DFT results

Formula & Space group & Case & Method & Result & observed \\
\hline
Ru3Co2Ni3 & P-4m2 & - & DFT (PBEsol) & formation energy 0.13 eV per atom & - \\
gamma-copper iodide & F$\bar{4}$3m, #216 & - & r2SCAN+D3(BJ) & average volume per atom 27.0 A^3/atom & volume 29.08 Å³/atom (diffraction) \\
tetragonal Ge$_{3}$Ir$_{4}$Si & I4mm, #107 & - & MACE-MPA-0 (machine-learned potential) & average volume per atom 15.2 A^3/atom & - \\
rhombohedral Al$_{4}$As$_{3}$P & R3m, #160 & (0001) plane strained biaxially by +1.5% & DFT (PBEsol) & lattice parameter along the a axis 4.037 angstrom; lattice parameter c 38.69 angstrom; calculated density 3.317 g cm⁻³; average nearest-neighbor distance ⟨d$_{NN}$⟩ 2.436 angstrom; shortest bond length from Al to its first coordination sphere 2.374 angstrom; longest Al–X distance (X = first-shell neighbor) 2.469 angstrom & - \\